Simulation summary

HfTa₂TiO₈ (space group P2/m), under an applied pressure of 7.5 GPa / TASK / net spin moment 0.17 Bohr magnetons per atom
MnFe2Si (space group P4/mmm), spins parallel / LDA (VWN) / net spin moment 0.75 Bohr magnetons per atom; vs measured: MnFe2Si (Fm-3m): saturation moment per atom 0.525 μB (magnetization)
americium diiodide (AmI₂) (space group P2₁/c) / HSE06 / net spin moment 2.33 Bohr magnetons per atom
Mn₄Se₃S (space group P-43m) / PBEsol+SOC (remark: not the ground state) / net spin moment 2.40 Bohr magnetons per atom